{"formula": "YMgCo2Ni2", "sg": "Imm2", "case": "(031) surface", "xc": "DFT-r2SCAN", "surface energy per unit area [J/m2]": 1.83}
{"formula": "barium oxide", "sg": "No. 194", "xc": "r²SCAN+rVV10", "relative energy of the rock-salt structure [meV atom⁻¹]": -69}
{"formula": "CuPS3(1 0 0)", "sg": "No. 136", "xc": "r²SCAN+rVV10", "surface energy per unit area [J/m2]": 0.30}
{"formula": "BaCoO2", "sg": "No. 152", "xc": "DFT-HSE06", "calculated band-gap energy [eV]": 2.61}
{"formula": "Ca3FeO6Rh", "sg": "No. 167", "xc": "DFT-HSE06", "calculated E_g^dir [eV]": 2.87, "calculated density [g/cm^3]": 4.79, "ΔE vs. competing phases [meV atom⁻¹]": 17}
{"formula": "double perovskite La2LiO6Re", "xc": "DFT-r2SCAN", "magnetization M [μB per atom]": 0.00}
{"formula": "DyPdSb", "sg": "No. 186", "xc": "DFT-r2SCAN", "remark": "4f moments left out", "magnetization M [μB per atom]": 0.00}
{"formula": "thorium disilicide(10-10)", "sg": "No. 191", "xc": "DFT-r2SCAN", "surface energy per unit area [J/m2]": 0.98}
{"formula": "TbSc2", "sg": "R-3m", "case": "(10-14) surface", "xc": "DFT-r2SCAN", "electron work function [eV]": 3.40}
{"formula": "BPd2Y(21-30)", "sg": "No. 180", "xc": "DFT-r2SCAN", "surface energy per unit area [J/m2]": 1.76}
{"formula": "zirconium silicon telluride", "sg": "No. 129", "xc": "r²SCAN+rVV10", "calculated density [g/cm^3]": 6.10, "energy of cohesion [eV/atom]": 5.33, "DOS at the Fermi level [per eV per atom]": 0.21, "lab value": "density = 6.309 g/cm³ (tetragonal, X-ray density from lattice parameters)"}
{"formula": "Ca2CdP2", "sg": "No. 36", "xc": "DFT-r2SCAN", "volume [Å^3/atom]": 23.8, "lab value": "volume = 23.95 Å³/atom (296 K, diffraction)"}
{"formula": "B2Fe5Si(2 1 3)", "sg": "No. 140", "xc": "DFT-r2SCAN", "surface energy per unit area [J/m2]": 2.39}
{"formula": "Fe5Ge2", "sg": "No. 12", "xc": "DFT-r2SCAN", "maximum magnetic moment on an individual atom [Bohr magnetons]": 2.74, "net magnetization [T]": 1.75, "magnitude of the spin polarisation of the Fermi-level density of states [%]": 39, "magnetic energy difference ΔE = E_other − E_FM (lowest-energy other order) [meV per magnetic atom]": 73.1}
{"formula": "Cd3Cu2P10(11-20)", "sg": "No. 160", "xc": "DFT-r2SCAN", "surface energy per unit area [J/m2]": 0.71}
{"formula": "OsSSb", "sg": "No. 14", "xc": "r²SCAN+rVV10", "calculated density [g/cm^3]": 10.30, "ΔE vs. competing phases [meV atom⁻¹]": -51, "energy of cohesion [eV/atom]": 5.17, "lab value": "density = 10.35 g/cm³ (arsenopyrite type, 298 K, X-ray density)"}
{"formula": "HfO6Sr4", "sg": "No. 167", "xc": "DFT-r2SCAN", "calculated density [g/cm^3]": 6.02, "ΔE vs. competing phases [meV atom⁻¹]": 66, "energy of cohesion [eV/atom]": 6.00}
{"formula": "ordered MgSe0.75S0.25", "sg": "No. 160", "xc": "DFT-r2SCAN", "magnetization M [μB per atom]": 0.00}
{"formula": "KF", "sg": "Fm-3m", "xc": "diffusion Monte Carlo on cohesion (with LDA's fixed nodes, against r²SCAN)", "change in cohesive energy on going from DFT to diffusion QMC [eV/atom]": 0.01}
{"formula": "CaI3Rb", "sg": "No. 62", "xc": "diffusion Monte Carlo on cohesion (with LDA's fixed nodes)", "diffusion Monte Carlo cohesive energy [eV/atom]": 3.16}
{"formula": "strontium lutetium oxide(3 0 2)", "sg": "No. 62", "xc": "DFT-r2SCAN", "surface energy per unit area [J/m2]": 1.33}
{"formula": "tetragonal PdO", "sg": "P42/mmc", "xc": "r²SCAN+rVV10", "ΔH_f [eV/atom]": -0.62, "lab value": "formation enthalpy = -121 kJ/mol, or -0.627 eV/atom (298 K, approximate, typical of more recent work)"}
{"formula": "LiPtZn3", "sg": "No. 63", "xc": "DFT-r2SCAN", "B_0 [GPa]": 109}
{"formula": "B10F12", "sg": "No. 88", "xc": "diffusion Monte Carlo on cohesion (with LDA's fixed nodes, against r²SCAN+rVV10)", "change in cohesive energy on going from DFT to diffusion QMC [eV/atom]": -0.12}
{"formula": "Fe4Mn5O12", "sg": "No. 2", "xc": "r²SCAN+U", "B_0 [GPa]": 167}
{"formula": "α-cesium monoantimonide(0 1 2)", "sg": "No. 19", "xc": "DFT-r2SCAN", "surface energy per unit area [J/m2]": 0.17}
{"formula": "half-Heusler LiMgSb", "xc": "DFT-r2SCAN", "B_0 [GPa]": 38}
{"formula": "AgF3Hg", "sg": "No. 161", "xc": "DFT-HSE06", "calculated E_g^dir [eV]": 1.65}
{"formula": "V2SiO4", "sg": "Fd-3m", "xc": "spin-polarised G₀W₀@HSE06", "onset of empty d states above E_C in HSE06-based G0W0 [eV]": 0.00}
{"formula": "Ga2SiSe", "sg": "I-42d", "xc": "DFT-r2SCAN", "calculated band-gap energy [eV]": 1.39}
{"formula": "rubidium hexaiodostannate", "sg": "No. 225", "xc": "AFQMC on cohesion (with the RPA's size correction)", "AFQMC cohesive energy [eV/atom]": 2.53, "fraction of the cohesive energy due to electron correlation [%]": 45}
{"formula": "ZrGeO4", "sg": "I41/a", "xc": "DFT-HSE06", "calculated E_g^dir [eV]": 5.90}